WMoS2Se2 in P-6m2 (+1% uniaxial strain along [1-100], other dimensions held) was studied in r2SCAN+D3(BJ), where its E_strained − E_unstrained equals 1.193 meV atom⁻¹ and its uniaxial tensile stress (negative in compression) equals 2.132 GPa.
Within PET-OMat-S (machine-learned potential), As3 Ga1 In3 Sb1 in Pm, No. 6 is found to have a V/N of 29.8 Å^3/atom.
Within PW91, Al1 Ga1 O6 Sc2 in P6̄m2, No. 187 ((0001)-plane biaxial strain: -2.4%) is found to have a hole effective mass (harmonic mean over directions) of 1.350 mₑ, an E_strained − E_unstrained of 13.90 meV atom⁻¹ and a mean in-plane normal stress in the tension-positive convention of -8.646 GPa.
Within MACE-MPA-0 (machine-learned potential), Fe5Pt3Ni4 in Pm is found to have a compression modulus of 190 GPa.
Within Tersoff (force field), zinc-blende SiGe is found to have a Voigt–Reuss–Hill shear modulus of 56.96 GPa, an aggregate Young's modulus Y (VRH) of 140.1 GPa and a relative energy vs. the P3m1 polymorph of -0.41 meV atom⁻¹.
AlGa2P3 in P3m1 (on the lattice of AlGa2As3) was studied in PBEsol, where its compression modulus equals 48 GPa.
As measured, MgGeO3 (phase not stated) has a refractive index of 1.755 (at 589 nm, middle principal value). Within PBE, MgGeO3 in R32 is found to have a lowest zone-centre optic mode frequency (negative when imaginary) of 201.3 cm⁻¹, a mean high-frequency relative permittivity of 3.867, a static refractive index n(0) averaged over directions of 1.966 and an extraordinary minus ordinary refractive index of 0.043.
Within optB88-vdW, Nb1 S2 Se2 W1 in P3m1, No. 156 ((0001)-plane biaxial strain: +1.5%) is found to have a theoretical band gap Eg of 0.00 eV.
Br3 Cl3 Cs2 Ge2 in Cm, No. 8 (+1.5% [001]/[010] shear strain) was studied in revPBE (remark: doubtful: the gap is so narrow that the bands may be inverted), where its electron effective mass m* equals 0.09 mₑ.
Br4 Cu1 In1 in C2/m, No. 12 (constrained to the CuGaBr₄ lattice) was studied in PBE, where its theoretical band gap Eg equals 0.41 eV.
D03 Fe₃Ga (constrained to the Fe₃Si lattice) was studied in PBEsol, where its magnetic moment per atom equals 1.43 μB/atom.
Within rev-vdW-DF2, Cu1 Ge1 Mg2 O4 in Cm, No. 8 is found to have a crystal density of 4.964 g/cm3, a mean NN distance of 2.022 angstrom, a cell length a of 4.268 angstrom, a unit-cell edge length b of 4.185 angstrom, a c-axis length of 9.540 angstrom and a β (conventional cell) of 102.4 °.
Measurements on HgTe (F-43m) find a Poisson's ratio of 0.344 (isotropic average of measured elastic constants), a longitudinal speed of sound of 2.76 km/s (298 K) and a Debye temperature of 138 K. mercury telluride in P3₂21, No. 154 was studied in PBEsol, where its single-crystal elastic constant C33 equals 56.31 GPa, its single-crystal elastic constant C44 equals 18.32 GPa, its ν_VRH equals 0.296, its isotropic aggregate VP equals 2.379 km s⁻¹, its transverse sound velocity vt of the polycrystalline aggregate equals 1.281 km s⁻¹ and its Debye temperature (elastic) equals 137.2 K.
Ge1 O4 Si1 in Cmmm, No. 65 (+1.12% [001]/[100] shear strain) was studied in PBEsol, where its mean NN distance equals 1.807 angstrom, its smallest first-neighbour distance of oxygen equals 1.798 angstrom and its distance from oxygen to the furthest atom in its first coordination sphere equals 1.926 angstrom.
lanthanum scandate in P3m1, No. 156 was studied in LDA, where its electron effective mass m* equals 1.02 mₑ.
Within PBEsol, PbZrO3 in Amm2 (+1% uniaxial strain along [010]) is found to have a hole effective mass (harmonic mean over directions) of 0.573 mₑ.